PBE run on IrSn2 (space group Fm-3m) finished: enthalpy of formation = -0.27 eV per atom
a learned potential, on a structure that the potential relaxed and DFT didn't run on Na4SiO4 (space group #82) finished: volume of the MLFF-optimized structure without DFT optimization = 15.19 Å³ per atom, E_f (MLIP energy and geometry, not DFT-relaxed) = -2.217 eV per atom, ML-potential decomposition energy (negative if stable, structure relaxed by the potential and not by DFT) = 163 meV/atom; vs measured: Na4SiO4 (P-1): volume 12.71 Å³/atom (diffraction), formation enthalpy -2100 kJ/mol (298 K, Kubaschewski's thermochemical tables)
r2SCAN run on NaZrS2 (space group #194) finished: modulus of elasticity in shear = 35 GPa, Young's modulus = 89 GPa
PBEsol against the same mixture run on LaPt2Si (space group #63), compare: mixture finished: formation energy with respect to competing phases (PBEsol) = -34 meV/atom
r2SCAN+U run on LiFe5O8 (space group R-3m) finished: maximum on-site magnetic moment = 3.95 μ_B, magnetisation μ_0M = 0.40 T, ferromagnetic stabilization energy relative to the lowest competing magnetic order = -258.4 meV per magnetic atom; vs measured: LiFe5O8 (P4332): saturation magnetisation 0.39 T (saturation)
r2SCAN+rVV10 run on HgTh2N2S2 (space group C2/m) finished: formation energy ΔE_cp relative to the most competing phases = 90 meV/atom
r2SCAN+U+rVV10 run on MnSb2F12 (space group #2) finished: theoretical E_gap = 3.49 eV
HSE06 run on CoPt3O6 (space group #65) finished: theoretical direct band gap = 1.35 eV
HSE06 run on Cs2GeF6 (space group #136) finished: theoretical direct band gap = 7.92 eV
r2SCAN+U run on KCuNiF6 (space group #166) finished: maximum on-site magnetic moment = 1.58 μ_B
r2SCAN+U+rVV10 run on Cs2CoVCl6 (space group #51) finished: theoretical direct band gap = 1.45 eV
r2SCAN run on HfZrSi2Se2 (space group P4/nmm) finished: atomic volume = 18.6 Å³ per atom
r2SCAN+U run on Sr2PbFeO6 (space group #87) finished: maximum on-site magnetic moment = 3.33 μ_B, magnetisation μ_0M = 0.00 T, ferromagnetic stabilization energy relative to the lowest competing magnetic order = -7 meV per magnetic atom
PBE run on La2Pt3Bi (space group R-3m) finished: enthalpy of formation = -0.82 eV per atom
r2SCAN run on Nd3Ru4Os2P6 (space group #119) finished: enthalpy of formation = -1.02 eV per atom
r2SCAN run on Ca2ZnF6 (space group #68) finished: atomic volume = 12.8 Å³ per atom